Calculated properties

When tetragonal K2SF2Cl4 (I4/mmm) is calculated with DFT-PBEsol, the mean atomic volume is 22.7 Å³/atom. We ran PET-MAD-S 1.6+D3(BJ) (machine-learned potential) on monoclinic W4S4Te3Se (Cm) (-1.6% uniaxial strain along [010]) and found that its mean atomic volume is 20.7 Å³/atom. When trigonal ZrVS2Se2 (P-3m1) (+1% biaxial strain in the (0001) plane) is calculated with rev-vdW-DF2, the spin polarization near the Fermi level is 63.22 %, the largest local spin magnetic moment μ_spin is 1.140 μB, the elastic strain energy is 1.578 meV atom⁻¹ and the mean in-plane stress σ_∥ (positive = tensile) is 1.282 GPa. We ran r2SCAN+SOC on orthorhombic TaWAs2 (Imm2) and found that its E_form is -0.25 eV/atom. We ran DFT-PBEsol on orthorhombic Sc5Sb4O (Immm) (remark: doubtful: it relaxed to a cell whose proportions differ from the given one's by over 8%) and found that its calculated bandgap energy is 0.00 eV. When cubic YRhZn4 (F-43m) is calculated with MACE-MPA-0 (machine-learned potential), the minimum optical phonon frequency ω_min at the Γ point (imaginary modes negative) is 87.79 1/cm. We ran r2SCAN+SOC on orthorhombic SrMg2Hg6 (Immm) and found that its calculated bandgap energy is 0.00 eV. We ran SevenNet-0 (machine-learned potential) on rhombohedral W4Cr3 (R-3m) and found that its C44 is 38.43 GPa, its isotropic Poisson ratio (VRH) is 0.422, its longitudinal wave speed c_L in a polycrystal is 4.816 km s⁻¹, its S-wave velocity of the polycrystalline material is 1.768 km s⁻¹ and its Θ_D (elastic) is 244.8 K. We ran r2SCAN+rVV10 on rhombohedral Al5PSb4 (R3m) (+0.5% biaxial strain in the (0001) plane) and found that its calculated minimum direct energy gap is 0.632 eV. When monoclinic PtPd2Zn6 (C2/m) is calculated with DFT-PBEsol, the mean atomic volume is 13.8 Å³/atom. When monoclinic FeCo2Pt5Ni2 (P2/m) is calculated with DFT (r2SCAN), the longitudinal wave speed c_L in a polycrystal is 4.798 km s⁻¹, the S-wave velocity of the polycrystalline material is 2.510 km s⁻¹ and the Θ_D (elastic) is 352.2 K. We ran MACE-MPA-0 (machine-learned potential) on tetragonal NiW8 (I4/mmm) and found that its minimum optical phonon frequency ω_min at the Γ point (imaginary modes negative) is 82.86 1/cm. We ran hybrid DFT (HSE06) on beta-SnS (+3% biaxial strain in the (001) plane) and found that its calculated bandgap energy is 0.75 eV. Experiment gives unstrained SnS (orthorhombic layered, Pnma) a band gap of 1.15 eV (80 K, optical absorption). We ran DFT (LDA) on fcc Ar (Fm-3m) (at 6 GPa) (remark: doubtful: the pseudopotential, basis or grid may have caused an error) and found that its mean atomic volume is 21.9 Å³/atom. When tetragonal Tl2NbSCl5 (I4mm) is calculated with LAK, the m_e* is 1.68 m_0. When orthorhombic CrCo2Zn3 (Cmmm) is calculated with PET-OMat-S (machine-learned potential), the Voigt–Reuss–Hill shear modulus is 50.13 GPa, the Young's modulus (Voigt–Reuss–Hill average) is 131.3 GPa, the isotropic Poisson ratio (VRH) is 0.309, the longitudinal wave speed c_L in a polycrystal is 4.800 km s⁻¹, the S-wave velocity of the polycrystalline material is 2.521 km s⁻¹ and the Θ_D (elastic) is 358.4 K. We ran DFT-PBEsol on tetragonal Ra2SH2 (I4/mmm) (remark: without LO-TO splitting) and found that its highest-frequency Γ mode without LO–TO splitting is 875 1/cm. We ran hybrid DFT (HSE06) on tetragonal Pd8Cu (I4/mmm) and found that its mean atomic volume is 14.6 Å³/atom. We ran DFT (r2SCAN) on tetragonal TaCu2 (I4/mmm) and found that its C13 is 169.2 GPa, its C33 is 190.6 GPa, its C44 is 113.0 GPa, its isotropic Poisson ratio (VRH) is 0.376, its longitudinal wave speed c_L in a polycrystal is 4.437 km s⁻¹ and its S-wave velocity of the polycrystalline material is 1.978 km s⁻¹. When monoclinic Ba2Mg2Sb3 (C2/m) (+0.5% uniaxial strain along [001]) is calculated with DFT (r2SCAN), the calculated minimum direct energy gap is 0.550 eV. When hexagonal KLuO2 (P6_3/mmc) (at 10 GPa) is calculated with PET-OMat-S (machine-learned potential), the mean atomic volume is 14.0 Å³/atom. We ran DFT (r2SCAN) on tetragonal CrNi2Al3 (P4/mmm) (-2% biaxial strain in the (001) plane) (remark: not the ground state) and found that its net magnetic moment μ is 0.00 μ_B/atom. When monoclinic KH2PO3S (Cm) is calculated with LAK, the mean atomic volume is 14.1 Å³/atom. Experimentally, it has a volume of 14.40 Å³/atom (293 K, diffraction). We ran DFT (r2SCAN) on monoclinic ZnTa2O6 (C2) (-2.4% biaxial strain in the (001) plane) and found that its unit cell dimension a is 9.708 Å, its b lattice parameter is 3.757 Å, its unit-cell parameter c is 6.464 Å, its calculated density is 7.948 g cm⁻³, its ⟨d_NN⟩ is 1.875 Å and its shortest bond length from O to its first coordination sphere is 1.805 Å. We ran DFT (r2SCAN) on In (R-3m) and found that its mean atomic volume is 32.7 Å³/atom. As measured, In (I4/mmm) has a volume of 26.14 Å³/atom (diffraction). When CuAu-ordered CuInS2 (P-4m2) is calculated with DFT (LDA), the E_form is -0.60 eV/atom. When CuInS2 (I-42d) is measured, the formation enthalpy is -0.574 eV per atom (give or take 0.034, from 902 to 1,110 K, by Knudsen-cell mass spectrometry). When tetragonal FeCo4In5 (P4/mmm) (+1.6% uniaxial strain along [110]) is calculated with SevenNet-l3i5 (machine-learned potential), the mean atomic volume is 15.6 Å³/atom. When triclinic Ir4Pt6Ni2CuAu3 (P1) is calculated with hybrid DFT (HSE06), the N(E) within ~0.4 eV of E_F is 0.656 states/eV per atom. We ran DFT (LDA) on hexagonal HgZnSSe (P6_3mc) (remark: doubtful: it includes the strain energy of another functional's geometry) and found that its E_form is -0.47 eV/atom. We ran DFT (r2SCAN) on monoclinic InCuO (P2_1/m) (at 4.5 GPa) and found that its unit cell dimension a is 6.048 Å, its b lattice parameter is 5.529 Å, its unit-cell parameter c is 6.150 Å, its calculated density is 6.836 g cm⁻³, its ⟨d_NN⟩ is 1.987 Å and its shortest bond length from Cu to its first coordination sphere is 1.829 Å. We ran PET-OMat-S (machine-learned potential) on monoclinic Cu2GeS3 (Cm) (Cm order) and found that its highest zone-center phonon frequency of the computed cell is 333.1 1/cm and its ΔE relative to the Cc configuration is 74.19 meV atom⁻¹. We ran DFT (LDA) on L12 TiRh3 (+2.4% biaxial strain in the (110) plane) and found that its calculated bandgap energy is 0.00 eV. Experiment gives unstrained TiRh3 (Pm-3m) a band gap of 0 eV (a metal, no gap).